Crystal  Symmetry  System  measured  Method  Remark  Result
wurtzite ZnTe  P6_3mc  +1% (11-20) biaxial strain  -  DFT (r2SCAN)  -  total energy per atom referenced to zero strain 1.707 meV/atom; mean in-plane normal stress in the tension-positive convention 0.953 GPa
Li4Hf2ZnIn5  I4/mmm  -  -  PET-OMAD-S (machine-learned potential)  -  G_Hill 24.22 GPa; Young's modulus (Voigt–Reuss–Hill average) 62.42 GPa; maximum phonon frequency at Γ (simulation cell) 369.4 1/cm; energy of mixing ΔE_mix (reference states: Li2HfZn3 and Li2HfIn3, both in space group P4/mmm) 7.761 meV/atom; VRH Poisson's ratio 0.288; polycrystalline longitudinal elastic wave velocity vl 3.247 km/s
CaCuO2  P4/mmm  +3% biaxial strain in the (100) plane  CaCuO2 (infinite-layer, P4/mmm): highest zone-centre phonon 573 cm⁻¹ (film, 300 K, infrared reflectivity)  DFT (r2SCAN)  without LO-TO splitting  highest phonon wavenumber at q = 0 (without LO–TO splitting) 649 1/cm
BSe  P6_3mc  -  -  hybrid DFT (HSE06)  doubtful: it includes the strain energy of another functional's geometry  formation enthalpy 0.77 eV/atom
Pb2Sb2O7  C2/m  on the lattice of Ca2Sb2O7  -  Hartree-Fock  -  lowest zone-center optical phonon frequency (negative if imaginary) -151.5 1/cm
HfW2SiC4  P3m1  -  -  HSE12  -  lowest zone-center optical phonon frequency (negative if imaginary) 75.27 1/cm
TiAlC2  P4/mmm  -  -  DFT-LDA  -  volume 9.6 Å³ per atom
AlVW  P3m1  -  -  hybrid DFT (HSE06)  -  DOS within ~0.2 eV of EF 0.193 states/eV per atom; mean Fermi velocity ⟨vF⟩ 5.946 10⁵ m/s
Ba2Zn2Sb2O  P63/mmc  -  -  DFT (PBEsol)  without LO-TO splitting  highest phonon wavenumber at q = 0 (without LO–TO splitting) 497 1/cm
MgAg2SnS4  I-42m  -  -  vdW-DF3-opt1  -  theoretical Eg (direct) 0.379 eV
ZrNiSi4  R-3m  -  -  DFT (PBEsol)  without LO-TO splitting  highest phonon wavenumber at q = 0 (without LO–TO splitting) 418 1/cm
Ti2NbIr  Ama2  -  -  DFT (r2SCAN)  -  volume 16.0 Å³ per atom
NaKS  F-43m  -  -  DFT (r2SCAN)  -  theoretical Eg (direct) 2.899 eV
KAlO2  Pna2_1  -  -  HISS  without LO-TO splitting  highest phonon wavenumber at q = 0 (without LO–TO splitting) 936 1/cm
ZrRu2In  Cmmm  -  -  N12  -  volume 16.7 Å³ per atom
BaSiN2  I-42d  -  BaSiN2 (Cmce): volume 15.09 Å³/atom (150 K, diffraction)  DFT (PBEsol)  -  volume 14.2 Å³ per atom